Calculated properties

Compound  Symmetry  System  Theory  Remark  Result  experiment
RbVO3  Pbcm  -  PBE+U  -  unit-cell parameter a 5.520 angstrom; cell parameter along the b axis 11.61 angstrom; c-axis length 5.818 angstrom  a = 5.261, b = 11.425, c = 5.715 Å (diffraction, on the paper's own axes)
ZrTiN2  P4/mmm, no. 123  -  DFT-PBEsol  -  unit-cell parameter a 3.120 angstrom; c-axis length 4.400 angstrom; D_calc 6.479 g/cm3; average nearest-neighbor distance ⟨dNN⟩ 2.200 angstrom  -
HfTaC2  R-3m  -  DFT-PBEsol  -  unit-cell parameter a 3.196 angstrom; c-axis length 31.32 angstrom; D_calc 13.79 g/cm3; average nearest-neighbor distance ⟨dNN⟩ 2.250 angstrom  Ta0.5Hf0.5C (alloy, rock salt, Fm-3m): density = 13.6 g/cm³ (X-ray diffraction)
InGa3As3Bi  Amm2, no. 38  2 GPa  DFT-PBEsol  -  unit-cell parameter a 4.140 angstrom; cell parameter along the b axis 8.315 angstrom; c-axis length 11.76 angstrom; D_calc 6.213 g/cm3; average nearest-neighbor distance ⟨dNN⟩ 2.478 angstrom; minimum distance from Ga to its nearest neighbors 2.428 angstrom  -
NaLaMn2O6  P4/mmm, no. 123  -0.8% [110] uniaxial strain  DFT-PBEsol  not the ground state  unit-cell parameter a 3.734 angstrom; c-axis length 7.612 angstrom; D_calc 5.753 g/cm3; average nearest-neighbor distance ⟨dNN⟩ 2.015 angstrom; minimum distance from La to its nearest neighbors 2.581 angstrom; maximum first-shell La–neighbour separation r_max 2.654 angstrom  -
AgAuCuSn  P3m1, no. 156  -  DFT (r2SCAN)  -  unit-cell parameter a 4.222 angstrom; c-axis length 5.102 angstrom; D_calc 10.27 g/cm3; average nearest-neighbor distance ⟨dNN⟩ 2.595 angstrom; minimum distance from Ag to its nearest neighbors 2.658 angstrom; maximum first-shell Ag–neighbour separation r_max 2.849 angstrom  -
Ga2AlB3N6  Amm2, no. 38  -  PBE+D3(BJ)  -  unit-cell parameter a 6.592 angstrom; cell parameter along the b axis 2.779 angstrom; c-axis length 15.18 angstrom; D_calc 3.379 g/cm3; average nearest-neighbor distance ⟨dNN⟩ 1.567 angstrom; minimum distance from Al to its nearest neighbors 1.704 angstrom  -
TaNbCr4  F-43m  -  DFT-PBEsol  -  unit-cell parameter a 6.859 angstrom; D_calc 9.917 g/cm3; average nearest-neighbor distance ⟨dNN⟩ 2.565 angstrom; minimum distance from Nb to its nearest neighbors 2.844 angstrom; maximum first-shell Nb–neighbour separation r_max 2.970 angstrom  -
W4S7Te  Cm, no. 8  -0.8% [100] uniaxial strain  PBE+D3(BJ)  -  unit-cell parameter a 10.97 angstrom; cell parameter along the b axis 6.393 angstrom; c-axis length 6.545 angstrom; D_calc 8.191 g/cm3; average nearest-neighbor distance ⟨dNN⟩ 2.429 angstrom; minimum distance from Te to its nearest neighbors 2.704 angstrom  -
La2GaAlO6  I4/m, no. 87  -  DFT-PBEsol  -  unit-cell parameter a 5.389 angstrom; c-axis length 7.721 angstrom; D_calc 6.969 g/cm3; average nearest-neighbor distance ⟨dNN⟩ 2.022 angstrom  -
MgZn3O4  Cm, no. 8  +1% [001] uniaxial strain  DFT-PBEsol  -  unit-cell parameter a 11.80 angstrom; cell parameter along the b axis 3.242 angstrom; c-axis length 5.665 angstrom; D_calc 4.967 g/cm3; average nearest-neighbor distance ⟨dNN⟩ 1.971 angstrom; minimum distance from Mg to its nearest neighbors 1.961 angstrom  -
In2Ga4Se3S3  -  ultrathin sheet, uniaxially strained by +3% along a shortest lattice vector  DFT-PBEsol  -  unit-cell parameter a 3.850 angstrom; cell parameter along the b axis 19.31 angstrom; average nearest-neighbor distance ⟨dNN⟩ 2.410 angstrom; thickness t measured between outermost atomic centres 4.920 angstrom; maximum first-shell Ga–neighbour separation r_max 2.603 angstrom; in-plane transverse strain -0.760 %  -